* LiNb2O5 (space group Pnma): CHGNet 0.3.0 (machine-learned potential) volume 14 Å^3/atom
* Mn2 Pb1 Sb1 (space group #187), +1% biaxial strain in the (0001) plane: PET-OMat-S (machine-learned potential) volume 22 Å^3/atom
* Ba3 Fe2 Mn3 O12 (space group #189): PBE+U volume 15 Å^3/atom
* Ba3 Si4 (space group #136), +0.75% biaxial strain in the (110) plane: DFT (PBEsol) volume 30 Å^3/atom
* O6 Sn1 Sr2 Ti1 (space group #87), -1.5% biaxial strain in the (100) plane: PET-MAD-S 1.6 (machine-learned potential) volume 12 Å^3/atom
* Al2 La1 O6 Y1 (space group #155): DFT (LDA) volume 10 Å^3/atom
* Bi2 Te3 (space group #166): PBE+D3(BJ) volume 34 Å^3/atom [measured: volume = 33.87 Å³/atom (diffraction)]
* Mn1 O2 (space group #58): rev-vdW-DF2 volume 9 Å^3/atom [measured: Mn1 O2 (P42/mnm): volume = 9.24 Å³/atom (diffraction)]
* YAlO3 (space group R3m): DFT (PBEsol) volume 10 Å^3/atom [measured: YAlO3 (P63/mmc): volume = 12.34 Å³/atom (diffraction)]
* C7 Ta5 W2 (space group #166), +1% uniaxial strain along [1-100]: DFT (r2SCAN) volume 11 Å^3/atom
* InGaAlN3 (space group P3m1): MACE-MPA-0 (machine-learned potential) volume 13 Å^3/atom
* Pb3SnS4 (space group Cmmm): DFT (LDA) volume 24 Å^3/atom
* Ge1 N2 O1 Si1 (space group #8): DFT (PBEsol) volume 13 Å^3/atom
* Nb1 Si4 Ti3 (space group #47): DFT (PBEsol) volume 14 Å^3/atom
* Bi1 Sc1 (space group #225): PET-OMat-S (machine-learned potential) volume 28 Å^3/atom
* Ba1 Hf2 O6 Sr1 (space group #123), +0.5% biaxial strain in the (110) plane: PET-OMAD-S (machine-learned potential) volume 14 Å^3/atom
* Mg3 S1 Se3 Zn1 (space group #160): PET-OMat-S (machine-learned potential) volume 25 Å^3/atom
* Cs4Si3Te3 (space group Fmm2): PET-OMAD-S (machine-learned potential) volume 40 Å^3/atom
* stannite ZnCu2GeS4 (space group I-42m), pressure: 4 GPa: PET-OMat-S (machine-learned potential) volume 18 Å^3/atom
* Al1 C1 Mn3 (space group #221), spins ferromagnetic: WC volume 11 Å^3/atom
* Mn4 N1 (space group #221): DFT (PBEsol) (remark: doubtful) volume 10 Å^3/atom [measured: volume = 11.57 Å³/atom (diffraction)]
* TiGeSi (space group Fdd2): PET-MAD-S 1.6 (machine-learned potential) volume 15 Å^3/atom
* Co4GeSi3 (space group R3), -0.75% biaxial strain in the (0001) plane: SevenNet-0 (machine-learned potential) volume 11 Å^3/atom
* Mg1 Se2 Zn1 (space group #156): DFT (PBEsol) volume 24 Å^3/atom